First-principles data

Bi<sub>3</sub>PS<sub>3</sub>Te<sub>3</sub> (Pm, no. 6); r2SCAN+rVV10; mass per unit volume 6.502 g/cm3; ⟨d<sub>NN</sub>⟩ 2.749 Å; lattice parameter along the a axis 7.167 Å; cell parameter along the b axis 4.044 Å; c 10.37 Å; conventional unit cell angle β 104.9 deg
In<sub>6</sub>P<sub>4</sub>AsSb (P3m1, no. 156), at 6 GPa; r²SCAN; mean atomic volume 25.5 A^3/atom
RbIBr<sub>6</sub> (R-3m, no. 166); HLE16; calculated bandgap energy 0.99 eV
Ni<sub>12</sub>In<sub>2</sub>AlGa (I4/mmm, no. 139), biaxially strained by -1.6% in the (001) plane; PET-OMat-S (machine-learned potential); mean atomic volume 12.0 A^3/atom
Ca<sub>2</sub>Cu<sub>2</sub>CoO<sub>2</sub>S<sub>2</sub> (I4/mmm, no. 139); GGA-PBEsol; magnetization M 0.16 μB per atom
Cs<sub>2</sub>HgTe<sub>2</sub> (C2/m, no. 12); MN12-SX; calculated bandgap energy 1.68 eV
C<sub>6</sub>H<sub>11</sub>NO<sub>2</sub> (P-1, no. 2), uniaxially strained by +1.5% along [010], zero transverse strain; r2SCAN+D3(BJ); strain energy E<sub>s</sub> 0.154 meV per atom
Y4CoCuS2 (Amm2), +3% biaxial strain in the (001) plane, other dimensions held; r²SCAN; electronic density of states near the Fermi level (within about 0.2 eV) 0.642 states/eV per atom; strain energy E<sub>s</sub> 22.34 meV per atom; avg. in-plane stress (+ = tension) 5.351 GPa
K2NiF4-type calcium orthogermanate, biaxially strained by +1.5% in the (001) plane; TASK; m<sub>e</sub>* 0.49 m_0
TaIrNi<sub>2</sub> (P4/mmm, no. 123); AM05; electronic density of states near the Fermi level (within about 0.2 eV) 0.369 states/eV per atom; mean Fermi velocity ⟨v<sub>F</sub>⟩ 2.520 10⁵ m/s
CoAlGe (Imma, no. 74); r²SCAN; mass per unit volume 6.051 g/cm3; ⟨d<sub>NN</sub>⟩ 2.398 Å; lattice parameter along the a axis 5.627 Å; cell parameter along the b axis 11.28 Å; c 5.483 Å
VWS3Se (P3m1), at 2 GPa; r2SCAN+D3(BJ)-ATM; calculated bandgap energy 0.00 eV
BaPdNiAl<sub>5</sub> (Imm2, no. 44); BEEF-vdW; electronic density of states near the Fermi level (within about 0.2 eV) 0.352 states/eV per atom
Cs<sub>2</sub>TiCl<sub>2</sub>Br<sub>4</sub> (I4/mmm, no. 139); v2-sregTM; calculated bandgap energy 1.62 eV
V<sub>2</sub>MoO<sub>8</sub> (Cmm2, no. 35), under uniaxial strain of +0.75% in the [100] direction; PET-MAD-S 1.6 (machine-learned potential); strain energy E<sub>s</sub> 0.413 meV per atom; uniaxial stress (tension positive) 1.341 GPa
Pb<sub>2</sub>LiCuS<sub>2</sub>F<sub>2</sub> (P-4m2, no. 115), biaxially strained by -1.2% in the (001) plane; r²SCAN; mean atomic volume 17.0 A^3/atom
Sn<sub>4</sub>GeSi<sub>3</sub> (P3m1, no. 156); GGA-PBEsol; electronic density of states near the Fermi level (within about 0.2 eV) 0.284 states/eV per atom
Fe<sub>3</sub>Pb<sub>4</sub> (C2/m, no. 12); GGA-PBEsol; magnetization M 0.00 μB per atom
B2 cobalt aluminide; r²SCAN (remark: without LO-TO splitting); highest-frequency Γ mode without LO–TO splitting 350 cm-1
W<sub>2</sub>RuAg (P4/mmm, no. 123); LDA; electronic density of states near the Fermi level (within about 0.2 eV) 0.600 states/eV per atom; mean Fermi velocity ⟨v<sub>F</sub>⟩ 4.717 10⁵ m/s
Ga4AlInN6 (Cmmm), +1.6% uniaxial strain along [001]; PBEsol+D3 (remark: doubtful: the gap is so narrow that the bands may be crossed or inverted); calculated smallest direct gap 1.394 eV
CrCo4Ga3 (P4/mmm); GGA-PBEsol; single-crystal elastic constant C13 194.2 GPa; single-crystal elastic constant C33 237.1 GPa; single-crystal elastic constant C44 131.5 GPa; maximum atom-resolved spin moment 1.451 μB; Poisson's ratio (Hill) 0.339; polycrystalline longitudinal sound velocity 5.851 km s⁻¹
UPtIn (P-62m, no. 189), biaxially strained by +4.5% in the (10-10) plane, cell otherwise fixed; r²SCAN; magnetization M 0.88 μB per atom; vs lab value: unstrained UPtIn (Fe2P type, P-62m): saturation moment per atom = 0.0833 μB (polycrystal, 4.2 K, spontaneous moment)
FeCoNi<sub>6</sub> (Pmm2, no. 25); GGA-PBEsol; formation enthalpy -0.03 eV atom⁻¹
arsenic monoselenide (P2<sub>1</sub>/c, no. 14), at 6 GPa; r2SCAN+D3(BJ); distance from Se to its farthest first-shell neighbor 2.423 Å; relative change in volume ΔV/V<sub>0</sub> -18.50 %
silicon tetrafluoride (C2/c, no. 15); rVV10; mean atomic volume 13.9 A^3/atom; vs lab value: SiF4 (I-43m): volume = 15.83 Å³/atom (diffraction)
Sn<sub>6</sub>Ge<sub>5</sub>Pb (P3m1, no. 156); GGA-PBEsol; calculated bandgap energy 0.00 eV
NbRh<sub>2</sub> (Fd-3m, no. 227); LDA; calculated bandgap energy 0.00 eV
Sr2RhZnN (P4/mmm); WC; B<sub>0</sub> 82 GPa
NbV7C8 (P3m1); LDA; electronic density of states near the Fermi level (within about 0.4 eV) 0.674 states/eV per atom
Ti<sub>3</sub>Ru<sub>5</sub>Al<sub>4</sub> (Pmm2, no. 25); BEEF-vdW (remark: doubtful: it includes the strain energy of another functional's geometry); formation enthalpy -0.62 eV atom⁻¹
SrCuMnGe<sub>2</sub> (I-4m2, no. 119); GGA-PBEsol; mean atomic volume 18.5 A^3/atom